DFT results

Compound; Symmetry; System; Functional; Remark; Result; expt.
delta′-NbN; -; -; PBE; -; volume 10.9 Å³/atom; volume = 10.55 Å³/atom (diffraction)
B6Sb; R-3m, no. 166; -; PET-MAD-S 1.6+D3(BJ) (machine-learned potential); -; "elastic constant C44 132.6 GPa; Poisson's ratio (Hill average) 0.182; longitudinal speed of sound in a polycrystal 9.236 km/s; transverse speed of sound in a polycrystal 5.757 km/s; elastic Debye temperature 872.5 K"; -
Pb3CdSn2S6 (lead cadmium tin sulfide); Cmmm, no. 65; -0.75% biaxial strain in the (100) plane; PBEsol; -; calculated band gap 0.00 eV; -
WC-type VN; P-6m2, no. 187; -; LDA+SOC; doubtful; density of states within about 0.2 eV of the Fermi level 0.169 states/eV per atom; -
CePbIn2O6 (cerium lead indium oxide); R32, no. 155; -; PBE; -; energy of formation -1.86 eV/atom; -
BaSrZr2O6 (barium strontium zirconium oxide); I-42m, no. 121; -; LDA; -; calculated smallest direct gap 3.447 eV; -
MoW3 intermetallic; Ama2, no. 40; -; PBE; -; volume 16.3 Å³/atom; -
YNbO4; P21/c; -0.5% biaxial strain in the (100) plane; PBEsol; -; "longest distance from Nb to its first shell of neighbours 2.033 Å; strain normal to the (100) plane 0.433 %"; -